| Formula | Symmetry | Case | Theory | Remark | Result | experiment |
|---|---|---|---|---|---|---|
| orthorhombic HfMo2N4TiV4 | #31 | (2+2) SL | PET-OMAD-S (machine-learned potential) | - | bulk modulus K 180 GPa | - |
| orthorhombic MgSnO3 (magnesium metastannate) | #63 | - | r2SCAN | - | atomic volume 10.8 Å^3/atom | - |
| rhombohedral Fe3WZr2 | #166 | - | r2SCAN | - | E_form -0.07 eV/atom | - |
| hexagonal BCRu2 | #187 | (4+4) SL | MS-PBEl | - | E_form 0.16 eV/atom | - |
| trigonal As2GaH2InRb2 | #156 | (3+3) SL | PBEsol | - | atomic volume 24.3 Å^3/atom | - |
| tetragonal PPd2SiY | #107 | - | SevenNet-l3i5 (machine-learned potential) | - | VRH shear modulus G 37.89 GPa; isotropic Young's modulus in the Voigt–Reuss–Hill (VRH) scheme 104.0 GPa; single-crystal elastic constant C11 179.3 GPa; single-crystal elastic constant C12 104.1 GPa; single-crystal elastic constant C13 115.6 GPa; single-crystal elastic constant C33 189.3 GPa | - |
| trigonal Al2AsBiCs2H2 | #156 | (1+1) SL | PET-MAD-S 1.6 (machine-learned potential) | - | single-crystal elastic constant C44 19.18 GPa; ν (Hill average) 0.264; polycrystalline longitudinal sound velocity 3.348 km/s; aggregate shear-wave velocity VS 1.897 km/s; Debye temperature from elastic constants 208.4 K | - |
| fergusonite lutetium orthoniobate | - | - | HSE06 | - | Lu–neighbour distance averaged over the 8 closest atoms 2.330 Å | - |
| trigonal Ag2LiP2Yb | #164 | - | PET-OMat-S (machine-learned potential) | - | atomic volume 17.3 Å^3/atom | - |
| CsMnBr3 | P63/mmc | - | PBEsol | not the ground state | maximum atom-resolved spin moment 4.370 μ_B | ordered moment 3.5 μB (CsNiCl3 type, for Mn, 4.5 K) |
| orthorhombic Al3CoMoRh | #51 | (2+2) SL | SevenNet-l3i5 (machine-learned potential) | - | E_form -0.60 eV/atom | - |
| monoclinic AlGaIn2Sb4 | #8 | - | r2SCAN | - | E_form -0.22 eV/atom | - |
| orthorhombic LuMn2Ru2ScSi4 | #21 | - | PBEsol | - | average DOS within approximately ±0.4 eV of the Fermi level 0.524 states/eV per atom; degree of spin polarisation around EF -16.32 %; maximum atom-resolved spin moment 2.438 μ_B | - |
| Zr6Si2BC | C2/m | 1 + 1 superlattice | PET-OMat-S (machine-learned potential) | - | E_form -0.74 eV/atom | - |
| monoclinic NaPoSSe | #13 | (2+2) SL | r2SCAN | - | Se–neighbour distance averaged over the 6 closest atoms 2.974 Å; S–neighbour distance averaged over the 6 closest atoms 2.909 Å | - |
| TaNbAl6 | P4/nmm | 2 + 2 superlattice | PBEsol | - | atomic volume 15.6 Å^3/atom | - |
| orthorhombic Cu4GeS2SnTe4 | #25 | (1+1) SL | PET-OMat-S (machine-learned potential) | - | atomic volume 25.3 Å^3/atom | - |
| rhombohedral AsBiInP | #160 | (4+4) SL | PBEsol | - | average DOS within approximately ±0.4 eV of the Fermi level 0.436 states/eV per atom | - |
| monoclinic CGaNbTa | #6 | (1+1) SL | r2SCAN | - | density 10.33 g/cc; nearest-neighbor distance averaged over all atoms 2.334 Å; a 5.375 Å; cell parameter along the b axis 3.101 Å; c lattice constant 7.088 Å; conventional unit-cell parameter β 104.6 deg | - |
| CoIr2Si2 | P-3m1 | - | r²SCAN+rVV10 | - | atomic volume 13.1 Å^3/atom | - |
| TiRhCu2Ni2 | P-4m2 | 2 + 2 superlattice | PBEsol | - | bulk modulus K 211 GPa | - |
| A15 InNb3 | - | - | LAK | - | average DOS within approximately ±0.4 eV of the Fermi level 1.291 states/eV per atom | - |
| orthorhombic Br2ClCsSn | #38 | - | MACE-MPA-0 (machine-learned potential) | - | atomic volume 39.0 Å^3/atom | - |
| monoclinic AgH4Li3Se4 | #3 | - | PBEsol | - | direction-averaged hole mass mh (harmonic mean) 0.648 m₀ | - |
| MgZnSe2 | Cmmm | 1 + 1 superlattice | r2SCAN | - | me* 0.18 m₀ | - |
| trigonal Fe4GaIn | #164 | (1+1) SL | r2SCAN | - | net magnetization 1.69 μ_B/atom | - |
| orthorhombic PbPt10Sn | #51 | (2+2) SL | HSE06 | - | average DOS within approximately ±0.4 eV of the Fermi level 0.628 states/eV per atom | - |
| tetragonal CoNi | #129 | - | PBEsol | - | E_form 0.00 eV/atom | - |
| hexagonal Cu2SbSn | #187 | - | r2SCAN | - | average DOS within approximately ±0.4 eV of the Fermi level 0.355 states/eV per atom | - |
| tetragonal AuHfNiSi2 | #119 | - | WC | doubtful: it includes the strain energy of another functional's geometry | E_form -0.47 eV/atom | - |
| B19 TiAu | Pmma | - | PBEsol+SOC | - | average DOS within approximately ±0.4 eV of the Fermi level 1.076 states/eV per atom; maximum atom-resolved spin moment 0.405 μ_B; largest magnitude of the atomic orbital moment μL 0.004 μ_B | ordered moment 0.15 μB (orthorhombic Pmma, for Ti, neutron diffraction) |
| monoclinic AgH4Li3S2Se2 | #3 | (2+2) SL | PET-OMat-S (machine-learned potential) | - | atomic volume 17.9 Å^3/atom | - |